First-principles data

Formula	Space group	Case	Method	Remark	Result	experiment
WRuN	P4/nmm, no. 129	-	DFT-PBE	-	lattice constant a 2.829 Å; lattice constant c 8.766 Å	-
ScPdSb	Imm2, no. 44	+0.75% biaxial strain in the (110) plane, indexed on the ordered cell	DFT-PBEsol	-	lattice constant a 4.422 Å; lattice constant b 4.482 Å; lattice constant c 6.339 Å	-
Sc$_2$TaNbN$_4$	P-6m2, no. 187	-	PET-OMat-S (machine-learned potential)	-	formation energy -1.69 eV/atom	-
β-MoSi2	P6222	Nb substituting for Mo, 1 in 9	DFT-PBE	doubtful: it includes the strain energy of another functional's geometry	substitution energy -0.23 eV	-
HfV$_3$	Cmmm, no. 65	-	DFT-PBE	-	density of states within about 0.2 eV of the Fermi level 1.623 states/eV per atom	-
MoSi2-type Hf$_2$Cu	-	(110) surface, slab thickness = 6.6 Å	r2SCAN+rVV10	doubtful: it includes the strain energy of another functional's geometry	surface energy 2.33 J/m2	-
ordered FeGe$_{0.5}$Si$_{0.5}$	P-6m2, no. 187	Sn at the Si position (SnSi) (site 1 of 3), 1 out of 9	DFT (r2SCAN)	-	density of states within about 0.4 eV of the Fermi level 0.585 states/eV per atom; spin polarisation near the Fermi level -8.15 %; net spin moment of the cell 32.81 μB; largest spin moment on one atom 1.976 μB	-
GeHfO4	P63mc	Ga substituting for Ge, 1 in 6	SevenNet-l3i5 (machine-learned potential)	-	substitution energy 1.34 eV	-
VPt2Si3	Pmc21	neutral Pt-on-V antisite, 24-atom cell	DFT (LDA)	-	mean outward shift of the defect site's first shell of neighbours 0.035 Å; largest shift of a host atom 0.201 Å	-
CdHfO$_3$	R32, no. 155	neutral Cd interstitial (Cd$_{i}$), periodic cell with 30 atoms	DFT-PBE	-	largest shift of a host atom 1.347 Å	-
Pd$_3$PtGe$_2$Si$_2$	Pm, no. 6	-	DFT-PBE	-	density of states within about 0.4 eV of the Fermi level 0.276 states/eV per atom; energy of mixing from Pt2GeSi and Pd2GeSi in the Pmc21 structure -11.89 meV/atom	-
CaGa$_2$As$_2$	R-3m, no. 166	(11-20) surface, slab thickness = 8.1 Å	DFT-PBEsol	-	electron affinity 3.52 eV	-
CdSn$_2$CuO$_4$	P4mm, no. 99	-	PBE+D3(BJ)	-	volume 14.8 Å³/atom	-
Ta$_3$VO$_{10}$	Pm, no. 6	Cl at the O position (Cl$_{O}$) (site 3 of 10), 5% Cl substitution	DFT-PBE	-	calculated widest gap near the Fermi level 1.413 eV; calculated gap between filled and empty levels 0.459 eV	-
Ti$_6$TaVC$_4$	Cm, no. 8	W at the Ti position (W$_{Ti}$) (site 4 of 4), 1 out of 12	DFT-PBE	-	substitution energy 0.91 eV	-
Fe3Co5Pt8	Amm2	-	MACE-MPA-0 (machine-learned potential)	-	formation energy -0.14 eV/atom	-
Hf$_2$Zr$_2$CN$_3$	R-3m, no. 166	B at the N position (BN) (next to 3 Hf and 3 Zr), 1 out of 12	DFT-PBE	-	lattice constant a 3.266 Å; lattice constant c 31.97 Å; mean distance from the doped site to its 6 nearest neighbours 2.321 Å; change in volume per atom 1.175 %	-
HfPdSi	Pnma, no. 62	(010) surface, slab thickness = 7.7 Å	DFT-PBE	-	work function 4.08 eV	-
LaAuAl$_3$	I4mm, no. 107	-	DFT-PBEsol	-	density of states within about 0.4 eV of the Fermi level 0.293 states/eV per atom	-
ordered Ge$_{0.75}$Si$_{0.25}$O$_2$	C2, no. 5	neutral Si-on-Ge antisite defect (SiGe) (site 1 of 2), periodic cell with 24 atoms	DFT (r2SCAN)	-	mean outward shift of the defect site's first shell of neighbours -0.121 Å; largest shift of a host atom 0.144 Å	-
InGa$_3$TeSe$_3$	P3m1, no. 156	-	PBE+D3	-	calculated gap between filled and empty levels 0.167 eV	-
B11 TiCu	-	(100) surface, slab thickness = 9.4 Å	DFT-PBEsol	doubtful: it includes the strain energy of another functional's geometry	surface energy 2.27 J/m2	-
ordered Sc$_{0.75}$In$_{0.25}$N	P2$_1$/m, no. 11	(010) surface, slab thickness = 8.1 Å	DFT-PBE	-	ionization energy 3.77 eV	-
Sn2GeSe6	P-31m	sheet, 3 layers	HSE06@PBE	-	electron affinity 5.32 eV	-
Ti$_2$Pt$_2$GeSi	R3m, no. 160	neutral Ge-on-Ti antisite defect (GeTi) (site 1 of 2), pure-element reservoirs, 24-atom supercell	DFT-PBEsol	-	formation energy 2.19 eV	-
BaPbHf2O6	P4/mmm	-	DFT (r2SCAN)	-	lattice constant a 4.142 Å; lattice constant c 8.279 Å; density 9.322 g/cm³; mean distance to the nearest neighbour 2.237 Å; mean distance from Pb to its 12 nearest neighbours 2.921 Å	-
CuAl2-type CrSb2	I4/mcm	(101) surface, 8.5 Å film	DFT-PBEsol	-	surface energy 0.82 J/m2	-
CoNiSi$_4$	P4/mmm, no. 123	(101) surface, slab thickness = 12.4 Å	DFT-PBE	-	work function 4.90 eV	-
Zn2AsBr	R3m	(11-20) slab, 10.1 Å thick layer	PET-OMAD-S (machine-learned potential)	-	surface energy 0.22 J/m2	-
ZrTiSe3Te	Pm	sheet, 1 layer	PBE+D3(BJ)	doubtful	work function 5.04 eV	-
NiRhCuAl	Pmm2	(110) surface, 6.4 Å film	DFT-PBE	-	work function 4.82 eV	-
R8 Si	-	-	hybrid DFT (HSE06)	-	calculated band gap 0.25 eV	Si (diamond cubic, Fd-3m): band gap = 1.1 eV